DFT results

[MACE-MPA-0 (machine-learned potential)] Ba3HfSn2O9 (space group Cmmm): volume = 15 Å³ per atom
[PET-MAD-S 1.6 (machine-learned potential)] Cs₂SnBrI₅ (space group I4mm, #107): volume = 44 Å³ per atom
[DFT (LDA)] Se (space group P3₁21, #152): volume = 24 Å³ per atom [expt.: volume = 27.26 Å³/atom (diffraction)]
[DFT-PBEsol] Hf₂ZrTiN₄ (space group P2/m, #10), -2% isotropic strain within the (100) plane: volume = 11 Å³ per atom
[MACE-MPA-0+D3(BJ) (machine-learned potential)] CsRbPt₃S₄ (space group Cmcm, #63): volume = 24 Å³ per atom
[EAM (force field)] CoAgAl (space group P3m1), +1.6% biaxial strain in the (0001) plane: volume = 15 Å³ per atom
[SevenNet-0 (machine-learned potential)] Ga₂Al₃As₄Bi (space group R3m, #160): volume = 25 Å³ per atom
[PET-OMAD-S+D3(BJ) (machine-learned potential)] SrMg₂Bi₂ (space group P3̄m1, #164), -2.4% strain applied along the [112̄0] axis: volume = 29 Å³ per atom